In experiments on Zn3InGaO6 (R-3m) at ambient pressure, the electron mass is 0.2 m_e (Seebeck coefficient against carrier density).
Q: What does PBEsol give for zinc indium gallium oxide (Zn₃InGaO₆) [R3m, No. 160] (at 12 GPa)?
A: The average electron effective mass is 0.20 m_0.

Task: estimate the rev-vdW-DF2 result for S3 Te5 W4 [Pm, No. 6] (-1% uniaxial strain along [010]).
Answer: volume 24 Å³ per atom

As measured, unstrained TiSi2 (Fddd) has a volume of 14.14 Å³/atom (diffraction).
Q: What does PET-OMat-S (machine-learned potential) give for C49-titanium disilicide (+1.5% uniaxial strain along [010])?
A: The volume is 15 Å³ per atom.

Task: estimate the LDA result for Br1 P1 Si1 [Ima2, No. 46] (+1% uniaxial strain along [001]) (remark: doubtful: it relaxed to a cell whose proportions differ from the given one's by over 8%).
Answer: volume 25 Å³ per atom

Task: estimate the PBEsol result for strontium calcium titanium oxide (SrCaTi₂O₆) [P4/mmm, No. 123].
Answer: volume 12 Å³ per atom

Task: estimate the PBEsol result for intermetallic Pt₃Zn₃Sn₂ [Pmm2, No. 25] (remark: doubtful: it includes the strain energy of another functional's geometry).
Answer: E_f -0.2 eV atom⁻¹

Task: estimate the LDA result for Fe2 I1 P1 [P3m1, No. 156] (on the lattice of Mn2PI).
Answer: magnetic moment 1.4 μ_B/atom

Q: What does PBE give for WS3 [P6/mmm] (at 1 GPa)?
A: The mean density of states in a window of roughly ±0.4 eV centred on E_F is 0.537 states/eV per atom.

Q: What does PBE give for O6 Pb1 Sn1 Ti1 Zr1 [Pmm2, No. 25]?
A: The computed lowest direct band-gap energy E_dir is 2.229 eV.

Q: What does r2SCAN give for O6 Si2 Zr1 [C222, No. 21] (at 4.5 GPa) (remark: doubtful)?
A: The reciprocal of the direction-averaged inverse hole effective mass is 1.761 m_0.

Task: estimate the r2SCAN result for potassium antimonide (K₃Sb) [P6₃/mmc, No. 194] (remark: doubtful).
Answer: reciprocal of the direction-averaged inverse hole effective mass 1.500 m_0

Measurements on MgZn2O3 (alloy, P63mc) find a band gap of 3.99 eV (film, optical transmission).
Task: estimate the PBE0@PBE result for magnesium zinc oxide (MgZn₂O₃) [Cmc2₁, No. 36] (-3% uniaxial strain along [010]).
Answer: computed lowest direct band-gap energy E_dir 4.039 eV

Task: estimate the PBE result for Sr2HfSnO6 [Fm-3m] (at 6 GPa) (remark: doubtful).
Answer: reciprocal of the direction-averaged inverse hole effective mass 1.192 m_0

Task: estimate the PBEsol result for Sc6GaN7 [Immm].
Answer: lattice constant a 3.142 Å, b-axis length 4.466 Å, lattice constant c 21.89 Å, ρ_calc 4.730 g/cm3, average nearest-neighbor distance 2.208 Å and shortest Ga–neighbor distance in the first coordination shell 2.173 Å

Q: What does PET-OMAD-S (machine-learned potential) give for Al1 Ga3 N3 P1 [P3m1, No. 156]?
A: The E_f is -0.5 eV atom⁻¹.

When BaTiO3 (P4mm) is measured, the formation enthalpy is -1660 kJ/mol, or -3.441 eV/atom (298 K, Barin's thermochemical tables).
Q: What does PBEsol give for tetragonal BTO?
A: The E_f is -3.2 eV atom⁻¹.

Q: What does PET-MAD-S 1.6+D3(BJ) (machine-learned potential) give for t-hafnia (-2.4% biaxial strain in the (001) plane)?
A: The E_strained − E_unstrained is 25.28 meV/atom and the mean biaxial stress (tension positive) is -15.81 GPa.

Task: estimate the PBE result for hafnium zinc silicide (Hf₄ZnSi) [I422, No. 97] (+2% uniaxial strain along [110]).
Answer: volume 19 Å³ per atom

Q: What does PBE give for lead titanium tin oxide (Pb₂TiSnO₆) [R3m, No. 160] (on the lattice of Pb2ZrSnO6) (remark: doubtful)?
A: The average electron effective mass is 0.59 m_0.

Task: estimate the GFN1-xTB (tight binding) result for Ge3 Si4 Sn1 [Cm, No. 8] (+2.4% uniaxial strain along [010]).
Answer: E_strained − E_unstrained 4.054 meV/atom and axial stress under uniaxial loading (tensile positive) 2.224 GPa

Task: estimate the PBE result for intermetallic Fe₄Co₃Pt [P4/mmm, No. 123].
Answer: magnetic moment 2.1 μ_B/atom

Q: What does PBEsol give for Bi1 Li1 Re1 Sb1 [I4/mmm, No. 139]?
A: The volume is 21 Å³ per atom.

Task: estimate the PBEsol result for cubic perovskite lead hafnate.
Answer: G_Hill 97.78 GPa, Hill-averaged Young's modulus 250.3 GPa, C11 371.2 GPa, C12 98.40 GPa and C44 78.05 GPa

Task: estimate the LDA result for intermetallic WMo [Cmmm, No. 65].
Answer: volume 15 Å³ per atom